Relaxed structures from a DFT study of β-Ga2O3 (C2/m) with V on 1.67% of the Ga sites (6.3×10²⁰ cm⁻³); periodic array of neutral dopants, site beside 6 O, at the undoped r2SCAN lattice

They can include metastable forms, forms that only their symmetry keeps from distorting, and reference structures, such as a clean host or a free molecule. Many lattices were held, and may come from another functional.

A doped cell (59 Ga, 90 O and 1 V atoms, net moment 2 μB), relaxed in r2SCAN on the undoped crystal's lattice:
150
Lattice="7.5168 7.5993 -5.6385 7.5168 -7.5993 -5.6385 -10.8679 0 -5.6456" pbc="T T T"
Ga 4.868 0 -15.257
O 1.594 0 -14.718
O 5.344 -0.001 -13.485
Ga 2.072 -3.039 -12.946
Ga 2.072 -0.001 -12.946
Ga 2.072 3.038 -12.948
O 3.072 -1.52 -12.659
O 9.202 -0.001 -12.658
O 3.07 1.519 -12.661
Ga -1.144 -3.039 -12.329
Ga 4.981 -1.52 -12.327
Ga -1.144 -0.001 -12.329
Ga 11.111 -0.001 -12.327
Ga 4.98 1.517 -12.327
Ga -1.144 3.038 -12.327
O 0.743 -3.039 -11.634
O 6.87 -1.52 -11.634
O 0.743 0 -11.634
O 12.997 -0.001 -11.627
O 6.869 1.512 -11.633
O 0.743 3.039 -11.634
O -1.315 -4.559 -10.929
O 4.811 -3.037 -10.928
O -1.315 -1.52 -10.93
O 10.94 -1.52 -10.928
O 4.811 -0.002 -10.928
O -1.315 1.519 -10.929
O 10.94 1.519 -10.927
O 4.807 3.034 -10.93
O -1.316 4.56 -10.929
Ga 0.573 -4.56 -10.235
Ga 6.7 -3.037 -10.235
Ga 0.572 -1.52 -10.235
Ga 12.827 -1.52 -10.23
Ga 6.7 -0.003 -10.235
Ga 0.573 1.52 -10.235
Ga 12.826 1.519 -10.231
Ga 6.7 3.031 -10.233
Ga 0.573 4.56 -10.235
O -3.65 -6.081 -9.907
O 2.48 -4.559 -9.902
O -3.645 -3.039 -9.906
O 8.61 -3.038 -9.901
O 2.48 -1.52 -9.901
O -3.645 -0.001 -9.906
O 8.61 -0.002 -9.901
O 2.48 1.519 -9.902
O -3.65 3.041 -9.907
O 8.613 3.038 -9.897
O 2.483 4.559 -9.906
O -3.648 6.079 -9.908
Ga 3.481 -6.078 -9.617
Ga -2.65 -4.562 -9.623
Ga 3.479 -3.039 -9.618
Ga -2.645 -1.52 -9.618
Ga 9.61 -1.52 -9.615
Ga 3.479 0 -9.618
Ga -2.65 1.522 -9.623
Ga 9.61 1.517 -9.614
Ga 3.481 3.039 -9.617
Ga -2.649 4.56 -9.619
Ga 3.48 6.079 -9.622
O 0.209 -6.08 -9.078
O -5.923 -4.558 -9.083
O 6.338 -4.552 -9.075
O 0.208 -3.04 -9.079
O -5.922 -1.52 -9.084
O 6.336 -1.52 -9.076
O 0.208 0 -9.079
O -5.923 1.519 -9.083
O 6.338 1.512 -9.075
O 0.209 3.04 -9.078
O 6.333 4.538 -9.062
O -5.922 4.56 -9.08
O 0.209 6.079 -9.079
O -2.177 -4.565 -7.85
O -2.177 1.526 -7.85
O 3.956 -6.08 -7.844
O 10.088 -4.559 -7.841
O 3.954 -3.039 -7.844
O -2.165 -1.52 -7.846
O 10.087 -1.52 -7.841
O 3.954 -0.001 -7.844
O 10.088 1.519 -7.841
O 3.956 3.04 -7.844
O -2.173 4.561 -7.847
O 10.087 4.56 -7.837
O 3.958 6.079 -7.848
Ga 0.685 -6.082 -7.304
Ga 6.816 -4.558 -7.303
Ga 0.684 -3.046 -7.307
Ga -5.445 -1.52 -7.311
Ga 6.815 -1.52 -7.304
Ga 0.684 0.006 -7.307
Ga -5.445 1.521 -7.31
Ga 6.816 1.518 -7.303
Ga 0.685 3.042 -7.304
Ga 6.815 4.554 -7.294
Ga 0.685 6.079 -7.306
O 7.817 -6.075 -7.009
O 1.687 -4.563 -7.019
O -4.447 -3.041 -7.028
O 7.815 -3.038 -7.015
O 1.675 -1.52 -7.01
O -4.447 0.001 -7.028
O 7.815 -0.001 -7.015
O 1.687 1.523 -7.019
O -4.446 3.041 -7.023
O 7.817 3.035 -7.009
O 1.685 4.561 -7.02
O 7.813 6.079 -7.019
Ga 3.595 -4.562 -6.689
Ga -2.539 -3.047 -6.694
Ga -8.663 -1.52 -6.687
Ga 3.591 -1.52 -6.689
Ga -2.539 0.007 -6.694
Ga -8.661 1.522 -6.688
Ga 3.595 1.522 -6.689
Ga -2.537 3.042 -6.688
Ga 3.594 4.561 -6.689
O 5.483 -4.561 -5.993
O -0.649 -3.077 -6
O -6.774 -1.52 -5.996
O 5.482 -1.52 -5.995
O -0.649 0.037 -6
O -6.774 1.52 -5.995
O 5.483 1.521 -5.993
O -0.648 3.048 -5.994
O 5.48 4.56 -5.988
O 3.426 -3.041 -5.291
O -2.714 -1.52 -5.309
O -8.833 0 -5.29
O 3.426 0.001 -5.291
O -2.709 1.525 -5.292
O 3.423 3.04 -5.288
Ga 5.315 -3.04 -4.596
V -0.799 -1.52 -4.611
Ga -6.944 0 -4.597
Ga 5.315 0 -4.596
Ga -0.817 1.529 -4.594
Ga 5.309 3.041 -4.592
O 1.112 -1.52 -4.262
O -5.034 0 -4.267
O 1.096 1.521 -4.259
Ga 2.106 -3.05 -3.973
Ga 2.106 0.01 -3.973
Ga 2.093 3.043 -3.975
O -1.183 0.022 -3.423
O 2.57 0 -2.199
Ga -0.702 0.005 -1.656
